DFT results

| compound | space group | system | theory | remark | result | measured |
|---|---|---|---|---|---|---|
| V5Mo | Cmmm | - | OFR2 | - | electronic DOS in a window of about ±0.2 eV centered on the Fermi energy 1.420 states/eV per atom | - |
| orthorhombic Ag2PbSiS2Se2 | No. 42 | - | DFT (LDA) | - | volume 23.6 Å^3/atom | - |
| tetragonal Ca2AgAl7 | No. 99 | - | DFT-PBEsol | - | bulk modulus 66 GPa | - |
| trigonal MgAu2ZnSn | No. 156 | - | PET-MAD-S 1.6 (machine-learned potential) | - | elastic stiffness coefficient c44 7.53 GPa; Poisson's ratio νH in the Hill approximation 0.396; isotropic aggregate VP 3.055 km s⁻¹; transverse acoustic velocity vT in polycrystalline form 1.267 km s⁻¹; Debye temperature from elastic constants 157.6 K | - |
| trigonal In2Al4P3Sb3 | No. 156 | - | TPSS | doubtful: it includes the strain energy of another functional's geometry | formation energy per atom -0.23 eV atom⁻¹ | - |
| IrRuCuAl | F-43m | - | N12 | - | bulk modulus 227 GPa | - |
| NiAg2In | I4/mmm | on the lattice of AuAg2In | optB86b-vdW | - | electronic DOS in a window of about ±0.2 eV centered on the Fermi energy 0.529 states/eV per atom; largest atomic spin magnetic moment 0.000 μB | - |
| hexagonal Mg2In | No. 189 | with the lattice vectors of Mg2Ge | DFT-r2SCAN | - | electronic DOS in a window of about ±0.2 eV centered on the Fermi energy 0.430 states/eV per atom | - |
| tetragonal Y3Pt2Ga | No. 123 | - | mBEEF | - | electronic DOS in a window of about ±0.2 eV centered on the Fermi energy 0.569 states/eV per atom | - |
| MgLi2TiSe4 | I-4 | - | r2SCAN+D3(BJ)-ATM | doubtful: it includes the strain energy of another functional's geometry | formation energy per atom -1.34 eV atom⁻¹ | - |
| monoclinic MgV2Cl6 | No. 12 | - | rVV10 | not the ground state | formation energy per atom -1.60 eV atom⁻¹ | - |
| cubic Fr2AgGaF6 | No. 225 | (111) biaxial strain, ε∥ = +1.5%, ε⊥ = 0 | DFT-HSE06 | - | calculated bandgap 4.86 eV | - |
| CuZnAs | P63mc | +2.4% biaxial strain in the (11-20) plane, other dimensions held | DFT-r2SCAN | - | electronic DOS in a window of about ±0.2 eV centered on the Fermi energy 0.056 states/eV per atom; strain energy 10.31 meV atom⁻¹; average of the two in-plane principal stresses (tension taken as positive) 3.671 GPa | - |
| trigonal Hf2PtS6 | No. 164 | -2% strain applied along the [11-20] axis | r2SCAN50+SOC | - | calculated bandgap 3.81 eV | - |
| monoclinic Y6In2GaP3 | No. 12 | (010) biaxial strain, ε∥ = +1%, ε⊥ = 0 | DFT (LDA) | - | electronic DOS in a window of about ±0.4 eV centered on the Fermi energy 0.524 states/eV per atom | - |
| tetragonal silver iron disulfide | No. 82 | - | HISS | - | calculated bandgap 2.55 eV | AgFeS2 (I-42d): band gap = 0.88 eV (nanostructure, optical measurements on nanowire ensembles) |